PBEsol run on Ca₄BiS₂I (space group I4/mmm, No. 139) finished: mean electron mass = 0.28 m_e
PBEsol run on LiInSb (space group P-3m1, No. 164) finished: lowest optical phonon at the zone centre (negative if imaginary) = 38.89 cm⁻¹
MACE-MPA-0 (machine-learned potential) run on BaZnTe₂O₇ (space group Ama2, No. 40), (001) biaxial strain, ε_∥ = -3%, ε_⊥ = 0 (remark: without LO-TO splitting) finished: top optical phonon = 771 cm-1
PET-OMat-S (machine-learned potential) run on Cd₂Zn₅STe₆ (space group R3m, No. 160) finished: lowest optical phonon at the zone centre (negative if imaginary) = 19.65 cm⁻¹
r2SCAN+D3(BJ) run on RbKZnO₂ (space group I4mm, No. 107) finished: energy of formation = -1.44 eV/atom
vdW-DF3-opt1 run on HfZrMoN₃ (space group P-6m2, No. 187) (remark: doubtful: it includes the strain energy of another functional's geometry) finished: energy of formation = -1.39 eV/atom
HISS run on LaCo₂Si (space group R-3m, No. 166) (remark: without LO-TO splitting) finished: top optical phonon = 366 cm-1
DD-r2SCANH run on Mo₄Se₅STe₂ (space group P1, No. 1) finished: computed band gap = 1.16 eV
r²SCAN run on δ1-MoN finished: density of states within about 0.2 eV of the Fermi level = 0.535 states/eV per atom, mean Fermi velocity = 6.437 10⁵ m/s, shear modulus (Hill average) = 180.8 GPa, Young's modulus (Hill average) = 466.3 GPa, elastic constant C11 = 637.4 GPa, elastic constant C12 = 182.7 GPa; vs experiment: MoN (P63mc): shear modulus = 190 GPa (ultrasonic sound velocities)
LDA run on HfNbSe₃Te (space group P3m1, No. 156) finished: density of states within about 0.2 eV of the Fermi level = 0.542 states/eV per atom
MACE-MPA-0 (machine-learned potential) run on TaCoIr₂ (space group I-4m2, No. 119) finished: energy of formation = -0.41 eV/atom
LAK run on CdMn2TiO6 (space group R3), on the lattice of CdMn2SnO6 finished: net moment = 0.80 μB/atom